Ba3Cr2O7 [P-1]
functional: r²SCAN+U
largest on-site spin moment (sphere-integrated): 1.75 μB

NaAg2GaF8 [C2/m]
functional: r2SCAN meta-GGA
largest on-site spin moment (sphere-integrated): 0.55 μB

NbCrGe [Pnma]
functional: r2SCAN meta-GGA
largest on-site spin moment (sphere-integrated): 2.70 μB
stabilization energy of the best altermagnetic state over the best competing magnetic state: -342 meV per magnetic atom

Gd2USe5 [Pnma]
functional: r2SCAN meta-GGA
largest on-site spin moment (sphere-integrated): 7.01 μB
splitting between spin-up and spin-down bands averaged over the top 1 eV of filled states: 0.011 eV
average spin splitting in the lowest 1 eV of unoccupied states: 0.002 eV
stabilization energy of the best altermagnetic state over the best competing magnetic state: 0.1 meV per magnetic atom

ZrMoO4 [C2/m]
functional: r²SCAN+U
largest on-site spin moment (sphere-integrated): 1.15 μB

HfTiCo2Ir2Zn2 [P-4m2]
functional: r2SCAN meta-GGA
largest on-site spin moment (sphere-integrated): 1.19 μB
stabilization energy of the best altermagnetic state over the best competing magnetic state: -6.9 meV per magnetic atom

CaBe2Ge2-type CeNi2As2
functional: r2SCAN meta-GGA
largest on-site spin moment (sphere-integrated): 0.87 μB

Ni2Pt9Au [P4/mmm]
functional: r2SCAN meta-GGA
largest on-site spin moment (sphere-integrated): 1.10 μB

Ti6Bi2N [P-3m1]
functional: r2SCAN meta-GGA
largest on-site spin moment (sphere-integrated): 0.24 μB

NaTiNbSe4 [Cm]
functional: r2SCAN meta-GGA
largest on-site spin moment (sphere-integrated): 0.67 μB

CoRh2Al4 [P4/mmm]
functional: r2SCAN meta-GGA
largest on-site spin moment (sphere-integrated): 1.02 μB

KFe(SO4)2·H2O [P21/m]
functional: r²SCAN+U
largest on-site spin moment (sphere-integrated): 4.04 μB

Cu2NiGaS4 [I-42m]
functional: r2SCAN meta-GGA
largest on-site spin moment (sphere-integrated): 1.24 μB

Nb2Co2Ga [P4/mbm]
functional: r2SCAN meta-GGA
largest on-site spin moment (sphere-integrated): 0.98 μB
splitting between spin-up and spin-down bands averaged over the top 1 eV of filled states: 0.065 eV
average spin splitting in the lowest 1 eV of unoccupied states: 0.092 eV
largest transport spin polarization: 8 %

Sr2ZnRhO6 [R-3]
functional: r2SCAN meta-GGA
largest on-site spin moment (sphere-integrated): 1.24 μB

NaLiGd2F8 [Cmcm]
functional: r2SCAN meta-GGA
largest on-site spin moment (sphere-integrated): 6.85 μB
stabilization energy of the best altermagnetic state over the best competing magnetic state: -0.2 meV per magnetic atom

Ca2YbRuO6 [P21/c]
functional: r2SCAN meta-GGA
largest on-site spin moment (sphere-integrated): 1.58 μB
splitting between spin-up and spin-down bands averaged over the top 1 eV of filled states: 0.024 eV
average spin splitting in the lowest 1 eV of unoccupied states: 0.014 eV
stabilization energy of the best altermagnetic state over the best competing magnetic state: 1.4 meV per magnetic atom

V2O3 [P1]
functional: r²SCAN+U
largest on-site spin moment (sphere-integrated): 1.53 μB
lab value: V2O3 (phase not stated): ordered moment = 1.2 μB (for V, antiferromagnetic insulating phase)

CsPd2F5 [Imma]
functional: r2SCAN meta-GGA
largest on-site spin moment (sphere-integrated): 1.35 μB
splitting between spin-up and spin-down bands averaged over the top 1 eV of filled states: 0.048 eV
average spin splitting in the lowest 1 eV of unoccupied states: 0.096 eV
stabilization energy of the best altermagnetic state over the best competing magnetic state: 3.3 meV per magnetic atom

Ca2NbVO6 [P-1]
functional: r²SCAN+U
largest on-site spin moment (sphere-integrated): 1.45 μB

LaMnSi [P4/nmm]
functional: r2SCAN meta-GGA
largest on-site spin moment (sphere-integrated): 3.64 μB
lab value: ordered moment = 3.27 μB (powder, for Mn, 1.4 K, neutron diffraction)

Ta4CrSi3 [I4/mcm]
functional: r2SCAN meta-GGA
largest on-site spin moment (sphere-integrated): 2.35 μB

CdMoSbO6 [P42nm]
functional: r²SCAN+U
largest on-site spin moment (sphere-integrated): 0.54 μB
splitting between spin-up and spin-down bands averaged over the top 1 eV of filled states: 0.053 eV
average spin splitting in the lowest 1 eV of unoccupied states: 0.078 eV
stabilization energy of the best altermagnetic state over the best competing magnetic state: 0.8 meV per magnetic atom

Ni2(O3)(SO4) [Pmn21]
functional: r²SCAN+U
largest on-site spin moment (sphere-integrated): 1.68 μB
stabilization energy of the best altermagnetic state over the best competing magnetic state: -2.0 meV per magnetic atom

Na4Cr3VO8 [R-3m]
functional: r²SCAN+U
largest on-site spin moment (sphere-integrated): 2.45 μB

BiRu2O7 [I212121]
functional: r2SCAN meta-GGA
largest on-site spin moment (sphere-integrated): 1.12 μB
stabilization energy of the best altermagnetic state over the best competing magnetic state: -84 meV per magnetic atom

La2NiGaSe5 [Cmc21]
functional: r2SCAN meta-GGA
largest on-site spin moment (sphere-integrated): 0.81 μB
stabilization energy of the best altermagnetic state over the best competing magnetic state: -8.6 meV per magnetic atom

Y2Fe2CP2 [C2/m]
functional: r2SCAN meta-GGA
largest on-site spin moment (sphere-integrated): 1.60 μB

Fe(H2PO4)2·2H2O [P21/c]
functional: r²SCAN+U+rVV10
largest on-site spin moment (sphere-integrated): 3.51 μB
splitting between spin-up and spin-down bands averaged over the top 1 eV of filled states: 0.000 eV
average spin splitting in the lowest 1 eV of unoccupied states: 0.004 eV
stabilization energy of the best altermagnetic state over the best competing magnetic state: -0.1 meV per magnetic atom

ZnCoP2O7 [P21/c]
functional: r²SCAN+U
largest on-site spin moment (sphere-integrated): 2.64 μB
splitting between spin-up and spin-down bands averaged over the top 1 eV of filled states: 0.014 eV
average spin splitting in the lowest 1 eV of unoccupied states: 0.003 eV

CaVTeO6 [P-31c]
functional: r2SCAN meta-GGA
largest on-site spin moment (sphere-integrated): 0.77 μB

CsKCuCl4 [P21/m]
functional: r²SCAN+U+rVV10
largest on-site spin moment (sphere-integrated): 0.60 μB